Computed values

Task: estimate the r2SCAN result for Mg3Zn3S2Se4 (Cm).
Answer: static relative permittivity 7.9

Task: estimate the PBEsol result for SrMg5Sb4 (P-3m1) (remark: doubtful).
Answer: static relative permittivity 21.8

Task: estimate the PBEsol result for Rb2PbZn2S4 (C2/m).
Answer: static relative permittivity 16.2

Q: What does r2SCAN give for KSbO2 (C2/c)?
A: The static relative permittivity is 10.0.

Task: estimate the PBEsol result for SrSi2 (Pnma) (remark: doubtful).
Answer: static relative permittivity 22.5

Task: estimate the PBEsol result for rhombohedral Ba2BiSbO6 (biaxially strained by +2% in the (0001) plane, cell otherwise fixed).
Answer: static relative permittivity 40.5

Q: What does PBEsol give for La4N2S3 (C2/c) (-1.5% uniaxial strain along [010])?
A: The static relative permittivity is 21.0.

Q: What does r2SCAN give for AgCd2InS4 (I-42m) (-1.5% biaxial strain parallel to (001)) (remark: doubtful)?
A: The static relative permittivity is 9.3.

Task: estimate the r2SCAN result for InGa2AlSb4 (Cm) (remark: doubtful).
Answer: static relative permittivity 15.5

Q: What does PBEsol give for InAl4Sb5 (Imm2) (biaxially strained by +3% in the (001) plane, cell otherwise fixed) (remark: doubtful)?
A: The static relative permittivity is 15.7.

Q: What does PBEsol give for Hf2N2Se (P63/mmc)?
A: The static relative permittivity is 21.3.

Q: What does r2SCAN give for Y3AgO6 (P2/m)?
A: The static relative permittivity is 18.6.

Q: What does PBEsol give for CaCuTeF (P4/nmm)?
A: The static relative permittivity is 15.8.

Q: What does PBEsol give for CsAcO2 (P63/mmc)?
A: The static relative permittivity is 18.4.

Q: What does r2SCAN give for SrCd3In6O12Te (R3m) (remark: doubtful)?
A: The static relative permittivity is 8.9.

Q: What does PBEsol give for Sr3BPO3 (P63/mmc)?
A: The static relative permittivity is 13.1.

Task: estimate the PBEsol result for Ba2Mg2SeS3 (Pmm2) (+2% axial strain in the [001] direction).
Answer: static relative permittivity 14.2

Task: estimate the PBEsol result for Ba3LaY3O9 (R3).
Answer: static relative permittivity 20.1

Task: estimate the PBEsol result for CsMg4Bi3 (P4/mmm) (remark: doubtful).
Answer: static relative permittivity 17.6

Task: estimate the PBEsol result for BeZn3S4 (P-43m) (+0.8% axial strain in the [001] direction).
Answer: static relative permittivity 8.7

Q: What does PBEsol give for AgAlSiO4 (I-4)?
A: The static relative permittivity is 6.6.

Experiment gives unstrained Mg2V2O7 (P-1) a static permittivity of 10.5 (polycrystal, microwave dielectric measurement).
Task: estimate the r2SCAN result for Mg2V2O7 (C2/m) (-1.5% biaxial strain in the (100) plane).
Answer: static relative permittivity 41.9

Task: estimate the PBEsol result for Cu2InGaO4 (P2/m) (remark: doubtful).
Answer: static relative permittivity 10.1

Q: What does r2SCAN give for K2PtTe2 (Cmc21)?
A: The static relative permittivity is 9.8.